DFT results

According to CAM-B3LYP, the Ni(Ir) defect in IrSr4O6 [R-3c] (1 in 4) has a total magnetization of the cell of 3 μB.
At the r2SCAN level, a MoZrN(100) slab [P4/nmm] (6.4 Å film) shows a surface formation energy of 3.11 J/m².
According to HSE06, Ag4SiGeTe6 [Cm] has an average distance from Si to its 4 nearest neighbors of 2.539 Å and an average distance from Ge to its 4 nearest neighbors of 2.618 Å.
According to PBEsol, Al2CuPt3 [P4/mmm] has a volume of 13.9 Å³ per atom.
According to PBEsol, the Pt(Ni)× defect (site 2 of 3) in Ni3PtRu3Ge4 [P3m1] (33-atom cell, from the pure elements) has a formation enthalpy of 0.42 eV.
At the r2SCAN level, the C(i)× defect in Zr8CO3 [C2/m] (36-atom cell, from the pure elements) shows a formation enthalpy of -1.72 eV.
According to PBEsol, the Eu(Ca) defect in Mg9Ca2Sr [R-3m] (1 in 8) has a substitution energy E_sub of 0.02 eV.
At the r2SCAN level, Ga5Cd3Mg [Fmm2] shows a heat of formation of 0.07 eV atom⁻¹.
According to PBEsol, LaB2C [R-3m] has a volume of 12.6 Å³ per atom.
At the r2SCAN level, the Sb(V) defect in corundum-type vanadium trioxide [R-3c] (1 in 16) shows a lattice constant a of 5.049 Å, a c lattice constant of 13.92 Å, a mean dopant-site bond length (CN = 6) of 2.182 Å and an atomic volume change ΔΩ/Ω_0 of 2.402 %.
At the LDA level, a sheet of ZrTi3Se8 [R-3m] (2 layers) shows a calculated band gap of 0.00 eV.
According to BEEF-vdW, As substituting for Si in SrAg2GeSi [I4mm] (1 in 5) has a DOS within ~0.4 eV of E_F of 0.297 states/eV per atom.
According to r²SCAN+SOC, the V(Ba)× defect (18-fold site) in InHg10Ba3 [C2/m] (28-atom cell, from the pure elements) (remark: doubtful: it includes the strain energy of another functional's geometry) has a formation enthalpy of 2.74 eV.
At the r²SCAN+D4 level, the (010) surface of RaMg2S3 [Immm] (13.0 Å film) shows an electron affinity of 2.40 eV.
At the rVV10+SOC level, VNbB [I4/mmm] (remark: without LO-TO splitting) shows a highest optical phonon frequency at Γ of 536 cm^-1.
At the PBEsol+DMFT level, Ni3PtPd2FeMn [Pmmm] shows a calculated band gap of 0.00 eV.
According to r2SCAN, SnSSe [R3m] has a calculated largest gap near E_F of 0.920 eV and a calculated highest occupied to lowest unoccupied eigenvalue gap of 0.920 eV. Experiment gives SnSSe (alloy, P-3m1) a band gap of 1.59 eV (nanostructure, diffuse reflectance).
According to r²SCAN+rVV10, a 2D slab of Si2Te [Cmcm] (3 layers) has a DOS within ~0.2 eV of E_F of 0.073 states/eV per atom.
According to r²SCAN+SOC, PbBa2F6 [Immm] has a conduction-band effective mass of 1.48 m0.
According to EAM (force field), AgCu3Pt6W2 [I4mm] has a Voigt–Reuss–Hill shear modulus of 50.86 GPa, a modulus of elasticity (Hill average) of 140.2 GPa, an ω_max(Γ) of the simulation cell of 212.4 cm^-1, a WPt3Cu2–WPt3Ag2 mixing energy (P4/mmm endmembers as reference) of 12.00 meV/atom, a ν (Hill average) of 0.379 and a longitudinal acoustic velocity (polycrystalline average) of 3.858 km s⁻¹.
At the BEEF-vdW level, a σ-nickel diphosphate(010) slab (9.8 Å film) (remark: not the ground state) shows an ionization potential of 7.00 eV.
According to HSE06, a monoclinic hafnium dioxide(110) slab [P2_1/c] (7.2 Å film) has an electron affinity of 1.62 eV. As measured, HfO2 (phase not stated) has an electron affinity of 2.7 eV.
According to r2SCAN, Ag2AlTe3 [Cc] has a lattice constant a of 7.696 Å, a b of 13.46 Å, a c lattice constant of 7.554 Å, a ρ_calc of 5.607 g cm⁻³, a nearest-neighbor distance averaged over all atoms of 2.661 Å and a cell angle beta (conventional cell) of 108.8 °.
According to LDA, the Cu(Ru) defect (site 3 of 4) in NiCo7Ru4 [P3m1] (25% Cu) has a DOS within ~0.4 eV of E_F of 1.196 states/eV per atom, a spin polarisation of the electronic states near the Fermi level of -20.96 %, a total magnetization of the cell of 10.5 μB and a maximum local spin moment of 1.744 μB.